Computed values

BEEF-vdW gives BaSn₅ [No. 191] a ΔEf of -0.3 eV per atom.
HSEsol predicts that B₆P [No. 166] has a cell length a of 5.950 Å and a lattice parameter c of 11.752 Å. As measured, it has a = 5.989, c = 11.859 Å (powder X-ray diffraction).
MS2 predicts that D03 Fe₃Ga has a magnetization M of 0.6 μB per atom.
HSEsol gives BaHo₂O₅Zn [No. 62] a cell length a of 12.149 Å, a lattice constant b of 5.624 Å and a lattice parameter c of 6.968 Å. In experiments on it, a = 12.348, b = 5.715, c = 7.074 Å (diffraction, on the paper's own axes).
r²SCAN gives BaO₁₁V₆ [No. 194] a cell length a of 5.802 Å and a lattice parameter c of 13.227 Å.
revPBE+D3 gives β-BH₄Na [No. 137] (remark: in the model cell's axes, which needn't be the real crystal's) an elastic stiffness c11 of 47.0 GPa, an elastic stiffness c12 of 9.7 GPa, an elastic stiffness c13 of 9.3 GPa, an elastic stiffness c33 of 52.4 GPa, an elastic stiffness c44 of 9.4 GPa and an elastic stiffness c66 of 13.2 GPa.
GGA-PBE gives orpiment (As₂S₃) (remark: it relaxed far from the starting structure) an atomic volume of 29 Å^3/atom. Experiment gives As2S3 (P21/c) a volume of 23.38 Å³/atom (diffraction).
GGA-PBE predicts that rocksalt SY has a longitudinal wave velocity vl of 5.66 km/s, a vT of 3.02 km/s and a θ_Debye of 342 K. Experiment gives it a longitudinal speed of sound of 5.794 km/s (single crystal, isotropic average of ultrasonic single-crystal elastic constants), a transverse speed of sound of 3.18 km/s (from the elastic constants, on a single crystal) and a Debye temperature of 370 K (from elastic constants, calculated from measured sound velocities, sound velocity).
DFT-LDA gives HfO₃Pb [No. 55] a high-frequency dielectric constant ε∞ of 6.19.
r²SCAN+rVV10 predicts that B₃Ca₅FO₉ [No. 8] has a calculated smallest direct gap of 4.88 eV.
optB86b-vdW predicts that CaC2-type C₂Lu has a ΔEf of -0.3 eV per atom. In experiments on it, the formation enthalpy is -117 kJ/mol, or -0.404 eV/atom (298 K).
PBE0 gives CdEr₂S₄ spinel (remark: 4f levels left out) a calculated band gap of 2.8 eV. In the lab, it shows a band gap of 1.8 eV (spinel).
r²SCANh predicts that InKSe₂ [No. 15] has a ΔEf of -1.1 eV per atom.
optB88-vdW gives Eu₂Ge₂OS₆Zn [No. 113] a cell length a of 9.384 Å and a lattice parameter c of 6.138 Å. Experimentally, Eu2Ge2OS6Zn (P-421m) has a = 9.397, c = 6.159 Å (powder XRD).
revPBE+D3 predicts that orthorhombic LaGaO3 [Pnma] has a high-frequency dielectric constant ε∞ of 5.01.
r²SCAN0 predicts that rocksalt BrLi has an atomic volume of 20 Å^3/atom. Experimentally, it has a volume of 20.81 Å³/atom (diffraction).
BEEF-vdW predicts that CoPt3 [Pm-3m] has an elastic stiffness c33 of 285 GPa, an elastic stiffness c44 of 106 GPa and an elastic stiffness c66 of 106 GPa. In the lab, it shows a C44 of 102 GPa (L12 ordered (Cu3Au type), single crystal, 300 K, inelastic neutron scattering).
GGA-PBE gives defect chalcopyrite In₂Te₄Zn a ΔEf of -0.4 eV per atom.
revPBE gives LuNiSi3 [Cmmm] a longitudinal wave velocity vl of 5.88 km/s, a vT of 3.50 km/s and a θ_Debye of 455 K.
SCAN gives phenakite-type BeF₄Li₂ a cell length a of 13.226 Å and a lattice parameter c of 8.830 Å. In the lab, it shows a = 13.19, c = 8.87 Å (H1_3 type).
BEEF-vdW predicts that Cs3Bi2I6Cl3 [P-3m1] has a ΔEf of -1.2 eV per atom.
r²SCAN+D3 gives zincblende GaSb (remark: without LO-TO splitting) an ω_max(Γ) of 228 cm-1. Experiment gives GaSb (F-43m) a highest zone-centre phonon of 225.6 cm⁻¹ (zinc blende, Raman scattering).
HSE06+D3 gives trigonal F₆Li₂Zr a calculated smallest direct gap of 9.26 eV.
rev-vdW-DF2 predicts that Bi₂CdS₄ [No. 12] has a ΔEf of -0.5 eV per atom.